Computed values

Formula & Symmetry & experiment & Functional & Result \\
\hline
NaCrSe$_{2}$ & R-3m & - & HSE06 & calculated minimum direct energy gap 2.09 eV \\
Ca3Ga2O6 & P21/c & - & PBEsol & calculated minimum direct energy gap 3.15 eV \\
Bi$_{11}$In$_{20}$AsSe$_{48}$ & F222 & - & HSEsol & calculated minimum direct energy gap 1.19 eV; crystallographic density D$_{x}$ 6.33 g/cm³; formation energy ΔE$_{cp}$ relative to the most competing phases 103 meV atom⁻¹ \\
K$_{2}$Si$_{2}$O$_{5}$ & C2/c & - & HSE06 & calculated minimum direct energy gap 5.92 eV \\
PtGeS & Pca2$_{1}$ & - & HSE06 & calculated minimum direct energy gap 2.01 eV; calculated E$_{g}$ (with SOC) 1.45 eV \\
Zn$_{5}$Se$_{4}$S & I-4 & ZnS0.2Se0.8 (P63mc): band gap = 2.84 eV (nanostructure, UV-vis absorption edge) & HSE06 & calculated minimum direct energy gap 2.58 eV; calculated E$_{g}$ (with SOC) 2.46 eV \\
chalcopyrite LiInTe2 & I-42d & band gap = 1.5 eV (tetragonal, direct) & HSE06 & calculated minimum direct energy gap 2.30 eV \\
rock-salt BaO & - & smallest direct gap = 3.98 eV (NaCl type, single crystal, 2 K, direct gap at X point) & r2SCAN+rVV10 & calculated minimum direct energy gap 2.27 eV \\